DFT results

According to r2SCANh, Mg₁₂Sb₆ON₁₇ (space group P1) has a cell volume per atom of 13 Å³/atom.

According to r2SCAN+U+rVV10, Ni(BF₄)F (space group P4/n) has a cell volume per atom of 11 Å³/atom.

According to r2SCAN+rVV10, Y3MgONSe3 (space group P21/m) has a modulus of elasticity in shear of 41 GPa and a Young's modulus (Y) of 104 GPa.

According to DFT-r2SCAN, ZnIn2GeN4 (space group P-4) has a cell volume per atom of 13 Å³/atom.

According to the study of adsorption in HSE06 (starting from r2SCAN's structures), the (211) surface of Nb3Ag (space group Pm-3n) has an E_ads(O) from HSE06 of -2.86 eV.

According to a fit to the RPA's screening (on r2SCAN's bands), BeGeAs₂ (space group Pna2₁) has an inverse screening length of 1.23 Å⁻¹.

According to DFT-r2SCAN, a neutral N vacancy in FeV3N4 (space group Cm) (N-rich) has a formation energy of 1.5 eV.

According to DFT-r2SCAN, Ni₈Si (space group I4/mmm) has an E_f of -0.2 eV/atom.

According to r2SCAN, from the Fermi surface, NbAl (space group Cmmm) has a mean plasma frequency of 5.48 eV.

According to DFT-HSE06, Ba₃Y₂O₆ (space group R3̄c) has a theoretical min. direct gap of 5.00 eV.

According to DFT-PBEsol, a (100)-oriented Ti₇Ni₃Pt₆N₃ surface (space group Pm3̄m) (no spin) has a surface energy γ of 2.1 J/m^2.

According to r2SCAN+U+rVV10, CuPd(HCO₃)(NO₃)₃ (space group P2₁) has a cell volume per atom of 12 Å³/atom.

According to r2SCAN+rVV10, KAg (space group Fm3̄m) has an E_f of 0.3 eV/atom.

At the DFT-r2SCAN level, Ca₃CdZnAs₂Se₂ (space group R3m) shows a r2SCAN high-frequency relative permittivity of 7.68.

At the DFT-r2SCAN level, Ca₂Y₂HfCO₂N₂ (space group I4/mmm) shows an E_f of -2.2 eV/atom.

Measurements on Ti10O19 (phase not stated) find a cohesive energy of 6.5508 eV per atom (0 K). According to DFT-r2SCAN, Ti₁₀O₁₉ (space group C2/m) has a D_calc of 3.99 g/cm3, an energy relative to the most stable decomposition products of 10 meV/atom, a cohesive energy E_c of 6.77 eV/atom and a N(E_F) of 0.14 per eV per atom.

According to DFT-r2SCAN, a (112̄6)-oriented V₅B₁₂ surface (space group R3̄m) has a workfunction of 4.7 eV.

Measurements on BeAl2O4 (Pnma) find a density of 3.69 g/cm³ (theoretical density). At the DFT-r2SCAN level, BeAl2O4 (space group Pnma) shows a D_calc of 3.71 g/cm3, an energy relative to the most stable decomposition products of -17 meV/atom and a cohesive energy E_c of 6.42 eV/atom.

According to DFT-r2SCAN, a (001)-oriented GaAl₄Cr₂V₅O₁₈ surface (space group P1̄) has an E_ad (intact H₂, r2SCAN) of -0.30 eV.

According to r2SCAN+U, scaled to measurement, Mg₂ZnTeO₆ (space group Pna2₁) (ion: Mn2+, site: Zn) has an E_em(Mn²⁺) from r²SCAN+U of 2.21 eV.

According to r2SCAN+rVV10, TlHf₄Te₅ (space group P6̄m2) has a net spin moment of 0.0 Bohr magnetons per atom.

At the DFT-r2SCAN level, Ti₂Co₂Ga₁₀H (space group I4mm) shows a cell volume per atom of 14 Å³/atom.

According to DFT-r2SCAN, a (0001)-oriented TiPtB surface (space group P3̄m1) has a surface energy γ of 1.0 J/m^2.

According to r2SCAN+rVV10, BiB₂Se₄ (space group P4/nnc) has a net spin moment of 0.0 Bohr magnetons per atom.

According to DFT-r2SCAN, La₄Be₂Al₂O₁₁ (space group C2) has a B_0 of 178 GPa.

According to DFT-HSE06, Ca₂B₂S₅ (space group C2/c) has a theoretical bandgap of 3.7 eV.

At the derived from HSE06, and from the study of doping limits (r2SCAN+rVV10, against HSE06's band edges) level, Sc(SH)S (space group R3m) shows a width of the Fermi-level window between the doping limits of 1.05 eV.

According to DFT-r2SCAN, Li₁₂Mg₃Zr₆N₁₄ (space group P3̄) has an E_f of -1.2 eV/atom.

At the DFT-r2SCAN level, LaPt₄Hg (space group P6₃mc) shows a B_0 of 160 GPa.

At the DFT-r2SCAN level, NiCuSi (space group P6₃/mmc) shows a modulus of elasticity in shear of 60 GPa and a Young's modulus (Y) of 163 GPa.

At the r2SCAN, against HSE06's band edges level, P replacing S in wurtz-stannite AgCd₂GaS₄ shows a depth ΔE of the deepest defect level from the closer of E_c and E_v of 1.03 eV, a defect acceptor level above the valence band edge of 1.19 eV, a classical capture barrier height in the configuration coordinate diagram of 0.55 eV and a photon energy at the acceptor emission maximum of 0.76 eV.

When Ag3AuTe2 (I4132) is measured, the band gap is 0.58 eV (cubic petzite, powder, 300 K, UV-Vis-NIR diffuse reflectance). According to r2SCAN+rVV10, Ag₃AuTe₂ (space group I4₁32) has a theoretical bandgap of 0.2 eV.